Calculated properties

GGA-PBEsol gives IrNi₅ intermetallic [Cmmm, orthorhombic] (biaxial ε_∥ = -2.25%, (010) plane) a net moment of 0.50 μB per atom. GGA-PBEsol predicts that LaCuZn₂ intermetallic [R3m, rhombohedral] (using the LaPtZn₂ cell parameters) has a resistivity from phonons at 300 K (in the basal plane) of 39.50 μΩ cm, a resistivity from phonons at 300 K (along c) of 157.4 μΩ cm, an electron-phonon coupling constant λ of 0.893 and an electrons' mean free path at 300 K of 3.879 nm. HSE gives Ga₃B₄P₇ [I4̄m2, tetragonal] (external pressure of 6 GPa) a change in volume of -4.248 %. r²SCAN predicts that KAlSnO₄ (potassium aluminum tin oxide) [I4̄, tetragonal] (remark: doubtful) has a hole mass (harmonic mean over directions) of 4.571 m_e. In the lab, CuMnAs (tetragonal Cu2Sb type, P4/nmm) shows an ordered moment of 3.6 μB (film, for Mn, 300 K, neutron diffraction). BLYP gives CuMnAs [P4/nmm] (remark: not the ground state) a density of states within about 0.2 eV of the Fermi level of 0.662 states/eV per atom, a spin polarisation near the Fermi level of -12.72 % and a largest spin moment on one atom of 2.696 μB. Stillinger-Weber (force field) predicts that Cd2Hg2SeSTe2 [Pm] has a shear modulus (Hill average) of 20.01 GPa, a Young's modulus (Hill average) of 52.83 GPa, a highest zone-centre vibration of the computed cell of 332.2 cm⁻¹, an energy of mixing from CdHgSeTe and CdHgSTe in the Pm structure of -2.530 meV/atom, a Poisson's ratio (Hill average) of 0.320 and a longitudinal speed of sound in a polycrystal of 3.312 km/s. MACE-MPA-0 (machine-learned potential) predicts that YAgZnAl₂ intermetallic [I4mm, tetragonal] (remark: without LO-TO splitting) has a top optical phonon of 265 cm⁻¹. r²SCAN predicts that KNaSnF6 [P312] (on the lattice of KNaTiF6) (remark: without LO-TO splitting) has a top optical phonon of 571 cm⁻¹. SevenNet-0 (machine-learned potential) predicts that AlScN₂ (aluminum scandium nitride) [C2/m, monoclinic] has a lowest optical phonon at the zone centre (negative if imaginary) of 79.37 cm⁻¹. rSCAN gives TiIrZnAl intermetallic [F4̄3m, cubic] (remark: doubtful: it includes the strain energy of another functional's geometry) an energy of formation of -0.72 eV per atom. TM predicts that TiCo4Au [F-43m] (remark: doubtful) has a calculated band gap of 0.00 eV. WC gives YRhAgZn intermetallic [F4̄3m, cubic] a calculated band gap of 0.00 eV. optB88-vdW gives LaMo₅ intermetallic [P4/mmm, tetragonal] a density of states within about 0.2 eV of the Fermi level of 1.077 states/eV per atom. HSE03 gives In2Se [P-3m1] a lowest optical phonon at the zone centre (negative if imaginary) of 76.54 cm⁻¹. HSE predicts that rutile molybdenum dioxide [P4₂/mnm, tetragonal] (sheared by +2.4% between the [110] and [001] axes) has a net moment of 0.67 μB per atom. r²SCAN+rVV10 predicts that Ga₂Al₄N₅P [P3m1, trigonal] (biaxial ε_∥ = +0.75%, (112̄0) plane) has a density of states within about 0.4 eV of the Fermi level of 0.048 states/eV per atom, an energy relative to the unstrained cell of 1.466 meV/atom and a mean in-plane stress, positive in tension of 2.635 GPa.